Crystal & Symmetry & Case & Method & Remark & Result & observed \\
\hline
MgCd2Zn3O6 & R3 & - & PET-OMat-S (machine-learned potential) & - & lowest zone-center optical phonon frequency (negative if imaginary) 62.15 1/cm & - \\
delafossite PdCoO2 & R-3m & uniaxial ε_[0001] = +1.5%, ε⊥ = 0 & r2SCAN meta-GGA & - & lowest zone-center optical phonon frequency (negative if imaginary) 159.2 1/cm; basal-plane ρe-ph at 300 K 3.496 μΩ cm; phonon-limited resistivity along the c axis at 300 K 873.2 μΩ cm; electron-phonon coupling constant λ 0.061; electron MFP at 300 K 45.63 nm & unstrained PdCoO2 (R-3m): resistivity = 1070 μΩ cm (single crystal, along c, 300 K); unstrained PdCoO2 (delafossite, R-3m): resistivity = 2.6 μΩ cm (in the basal plane, 300 K, transport) \\
L12 MnPt3 & Pm-3m & biaxially strained by +1.6% in the (110) plane, cell otherwise fixed & r2SCAN meta-GGA & - & lowest zone-center optical phonon frequency (negative if imaginary) 108.7 1/cm & - \\
PbZnS2 & Pmn21 & - & r2SCAN meta-GGA & - & lowest zone-center optical phonon frequency (negative if imaginary) 30.34 1/cm & - \\
H4GeNCl3 & R3 & - & HSE06+D3 & - & lowest zone-center optical phonon frequency (negative if imaginary) 46.60 1/cm & - \\
CaPdCu4 & F-43m & on the lattice of CaPdAg4 & DFT (PBEsol) & - & lowest zone-center optical phonon frequency (negative if imaginary) -53.48 1/cm & - \\
W2B & I4/mcm & under uniaxial strain of +4.5% in the [100] direction & r2SCAN meta-GGA & - & lowest zone-center optical phonon frequency (negative if imaginary) -92.03 1/cm & - \\
GaIn4P2As3 & Imm2 & +3% biaxial strain parallel to (001) & DFT (PBEsol) & - & lowest zone-center optical phonon frequency (negative if imaginary) 45.20 1/cm & - \\
YAuF6 & R-3 & - & WC & doubtful: it relaxed to a cell whose proportions differ from the given one's by over 8% & lowest zone-center optical phonon frequency (negative if imaginary) -60.83 1/cm & - \\
Ga2AsBi & R3m & - & DFT (PBEsol) & metallic, and in good metals electrons carry most of the heat; the lattice part leaves out scattering by electrons, so may be too high & lowest zone-center optical phonon frequency (negative if imaginary) 38.22 1/cm; κph(300 K) perpendicular to the c axis 9.141 W m-1 K-1 & - \\
NiSi2 & Fm-3m & under uniaxial strain of +1% in the [110] direction & vdW-DF2 & - & lowest zone-center optical phonon frequency (negative if imaginary) 255.0 1/cm & - \\
IrPtNi2Si2 & P4mm & - & HSE06 hybrid DFT & - & lowest zone-center optical phonon frequency (negative if imaginary) 102.7 1/cm & - \\